DFT results

SnGeSiN4 (space group Pm), Bi substituting for Ge (site 2 of 2), 1 in 4 by MACE-MPA-0 (machine-learned potential) → substitution energy 2.27 eV
Al<sub>3</sub>InSb<sub>2</sub>Bi<sub>2</sub> (space group #42) by PBE+D3(BJ) → density of states within about 0.4 eV of the Fermi level 0.243 states/eV per atom
B2 CsH by DFT (PBE) → lattice constant a 3.848 Å [measured: a = 3.82 Å (powder, 100 K)]
SiGe (space group #38), (010) slab, 13.9 Å layer with hydrogen surface passivation by DFT-LDA → computed band gap 0.76 eV [measured: Si0.5Ge0.5 (alloy, amorphous): optical gap 1.45 eV (film, hydrogenated a-Si,Ge:H, about 50 at.% Ge, glow discharge, Tauc plot)]
In<sub>2</sub>Ga<sub>2</sub>AsP<sub>3</sub> (space group #160), neutral vacant In site (next to 1 As and 3 P), supercell size: 32 atoms, reference: pure elements by DFT (PBE) → formation energy 3.12 eV
SnSiO4 (space group Cmmm), (010) surface, 9.7 Å film by DFT (PBEsol) → ionization potential 7.02 eV
GaAlN<sub>2</sub> (space group #156), (11-20) slab, 7.9 Å thick by DFT (PBEsol) → surface energy 2.14 J/m²
GeSiN<sub>2</sub>O (space group #8), (010) slab, 9.0 Å thick by hybrid DFT (HSE06) → electron affinity 4.25 eV
PtAu (space group #187), (11-20) slab, 5.6 Å thick by DFT (PBEsol) → surface energy 1.72 J/m²
HfPtS2Se2 (space group Pm) by r2SCAN+D3(BJ) → mean electron effective mass 0.42 electron masses
GaAl2Sb2As (space group Imm2), (100) surface, 4.3 Å film by DFT (PBE) → ionization potential 5.18 eV
Mg2Cu3Zn (space group R-3m) by PBE+D3(BJ) (remark: doubtful: the average over energy may be far from the value at the Fermi level itself, and can even change the other way) → density of states within about 0.4 eV of the Fermi level 0.390 states/eV per atom
In<sub>2</sub>GaAlP<sub>4</sub> (space group #8), neutral vacant P site (site 5 of 8), supercell size: 32 atoms by DFT-LDA → computed gap between filled and empty levels 0.000 eV
Hf<sub>2</sub>Si<sub>3</sub>C<sub>5</sub> (space group #156), N-on-C substitution (site 5 of 5), 1 out of 15 by DFT (PBE) (remark: doubtful) → net spin moment of the cell 0.000 μB, largest spin moment on one atom 0.000 μB
beta-Si<sub>3</sub>N<sub>4</sub>, neutral vacant Si site, in the silicon-rich limit, using a cell of 42 atoms by DFT (PBE) → formation energy 11.38 eV
KPd2O3 (space group R-3m), neutral Pd vacancy (6-fold site), 24-atom cell, from the pure elements by SevenNet-l3i5 (machine-learned potential) → formation energy 2.76 eV
NdBi<sub>2</sub>O<sub>4</sub>Br (space group #123), Ge-on-Bi substitution, 1 out of 8 by DFT (PBEsol) → density of states within about 0.4 eV of the Fermi level 0.611 states/eV per atom, spin polarisation near the Fermi level 99.12 %, net spin moment of the cell 10.99 μB, largest spin moment on one atom 2.654 μB
cubic AlN (space group #216), (110) slab, 9.3 Å thick by BLYP → ionization potential 5.29 eV [measured: AlN (P63mc): ionisation energy 9.5 eV (air-exposed epitaxial film, unchanged after sputter and anneal, synchrotron ARUPS)]
TiVRuC (space group #164) by DFT-LDA → density of states within about 0.4 eV of the Fermi level 0.698 states/eV per atom
RuCuGa4 (space group Pmmm), Pt substituting for Ru, 1 in 4 by DFT-LDA → lattice constant a 3.089 Å, lattice constant b 4.400 Å, lattice constant c 6.594 Å, mean distance from the doped site to its 8 nearest neighbours 2.589 Å, change in volume per atom 0.059 %
AgI (space group #216) by DFT (PBEsol) → volume 33.5 Å³ per atom [measured: volume 34.31 Å³/atom (diffraction)]
SnBiSbTe<sub>4</sub> (space group #160) by revTPSS (remark: doubtful: the gap is so narrow that the bands may be inverted) → mean electron effective mass 0.11 electron masses
In2NP (space group Pmc21), (110) surface, 6.6 Å film by r2SCAN+D4 → computed smallest direct gap 1.286 eV
V<sub>2</sub>CSi (space group #166), (11-20) slab, 4.3 Å thick by DFT (PBEsol) → mean distance to the nearest neighbour 2.058 Å, distance between the film's outermost nuclei 2.922 Å, shortest distance between two atoms 1.938 Å
MoTe<sub>2</sub>, two-dimensional crystal by DFT (PBEsol) → ionization potential 4.96 eV
Mg<sub>3</sub>ZnO<sub>4</sub> (space group #123), (110) slab, 8.5 Å thick by DFT (r2SCAN) → ionization potential 4.96 eV
Mn<sub>2</sub>SSe (space group #12), P-on-Se substitution, +3.6% biaxial strain in the (11-20) plane (cubic {110}), 1 in 9 substituted by DFT (PBEsol) (remark: not the ground state) → lattice constant a 6.426 Å, lattice constant b 3.483 Å, lattice constant c 6.445 Å, mean distance from the doped site to its 6 nearest neighbours 2.464 Å, change in volume per atom -0.848 %
Pb<sub>2</sub>HfTiO<sub>6</sub> (space group #99), neutral vacant Hf site, supercell size: 40 atoms by hybrid DFT (HSE06) (remark: doubtful) → computed widest gap near the Fermi level 1.713 eV
Ti<sub>2</sub>NiSn (space group #40) by DFT (PBEsol) (remark: doubtful: it includes the strain energy of another functional's geometry) → formation energy -0.30 eV per atom
In<sub>3</sub>Al<sub>3</sub>P<sub>3</sub>SbAs<sub>2</sub> (space group #6) by DFT (r2SCAN) → volume 25.1 Å³ per atom
PdNi<sub>3</sub>Si<sub>4</sub> (space group #11), (010) slab, 6.8 Å thick by DFT (PBE) → mean distance to the nearest neighbour 2.267 Å, distance between the film's outermost nuclei 5.181 Å, shortest distance between two atoms 2.203 Å
cubic perovskite KMgH<sub>3</sub>, neutral vacant H site, supercell size: 40 atoms by DFT (PBE) → largest spin moment on one atom 0.034 μB